Calculated properties

| formula | symmetry | theory | remark | result | measured |
|---|---|---|---|---|---|
| Mg2YPd2 | I4/mmm | SevenNet-0 (machine-learned potential) | - | lowest optical phonon at the zone centre (negative if imaginary) 73.30 cm⁻¹ | - |
| Ni4ZnAs3 | P-6m2 | hybrid DFT (HSE06) | doubtful: it includes the strain energy of another functional's geometry | formation energy -0.24 eV/atom | - |
| BaSrCa2Sn2 | Pmn21 | hybrid DFT (HSE06) | - | density 4.077 g/cm³; mean distance to the nearest neighbour 3.342 Å; lattice constant a 5.243 Å; lattice constant b 8.682 Å; lattice constant c 9.707 Å; mean distance from Ba to its 16 nearest neighbours 4.058 Å | - |
| P | R-3m | HSE06+D3(BJ) | - | computed band gap 2.40 eV | P (black phosphorus, Cmce): band gap = 0.36 eV (powder, microwave conductivity) |